DFT results

BaLuP$_2$O$_8$ (space group P$\bar{3}$m1) (-1% biaxial strain in the (0001) plane) was studied in DFT-PBEsol, where its N(E) within ~0.4 eV of E$_F$ equals 0.748 states/eV per atom, its elastic strain energy equals 1.399 meV atom⁻¹ and its average of the two in-plane principal stresses (tension taken as positive) equals -1.499 GPa. Within DFT (LDA), C4H5NO3 (space group P212121) (at 4 GPa) (remark: doubtful) is found to have an effective mass of electrons of 5.46 mₑ. Pd$_2$Cu$_3$Au$_3$ (space group P2/m) was studied in EAM (force field), where its bulk modulus equals 154 GPa. Within vdW-DF2, pyrochlore Lu$_2$V$_2$O$_7$ is found to have a magnetization M of 0.18 Bohr magnetons per atom. Experimentally, it has a net moment of 0.176 μB/atom (at 5 K, by magnetisation measurements, on a polycrystal). YPd2Mg3 (space group P6/mmm) was studied in hybrid DFT (HSE06), where its V/N equals 20.1 A^3/atom. Al$_2$InAs$_3$ (space group Cmc2$_1$) was studied in MACE-MPA-0 (machine-learned potential), where its V/N equals 25.3 A^3/atom. Ti$_4$Mo$_3$ (space group Cm) (at 5 GPa) was studied in DFT (r2SCAN), where its distance from Mo to its farthest first-shell neighbor equals 3.312 angstrom and its volume strain ε$_V$ equals -2.928 %. Hf$_2$Mn$_3$Co (space group R$\bar{3}$m) was studied in PET-OMat-S (machine-learned potential), where its V/N equals 13.9 A^3/atom. C10H5ClF2P2OS (space group P-1) was studied in DFT (LDA), where its calculated bandgap equals 1.88 eV. Within hybrid DFT (HSE06), V$_4$AuAlB$_2$ (space group P$\bar{6}$m2) is found to have a C33 of 315.2 GPa, a C44 of 99.71 GPa, a Voigt-Reuss-Hill Poisson ratio ν$_{VRH}$ of 0.268, a longitudinal sound velocity v$_l$ (polycrystalline) of 6.500 km s⁻¹, an aggregate shear-wave velocity V$_S$ of 3.658 km s⁻¹ and an elastic-constant Debye temperature T$_D$ of 523.0 K. In$_6$GaAs$_7$ (space group R3) was studied in SevenNet-l3i5+D3(BJ) (machine-learned potential), where its formation energy equals -0.19 eV atom⁻¹. Ba$_2$ZnSbBi (space group Cmc2$_1$) was studied in PET-OMat-S (machine-learned potential), where its Voigt–Reuss–Hill shear modulus equals 14.59 GPa, its isotropic Young's modulus in the Voigt–Reuss–Hill (VRH) scheme equals 37.41 GPa, its Voigt-Reuss-Hill Poisson ratio ν$_{VRH}$ equals 0.282, its longitudinal sound velocity v$_l$ (polycrystalline) equals 2.881 km s⁻¹, its aggregate shear-wave velocity V$_S$ equals 1.587 km s⁻¹ and its elastic-constant Debye temperature T$_D$ equals 156.0 K.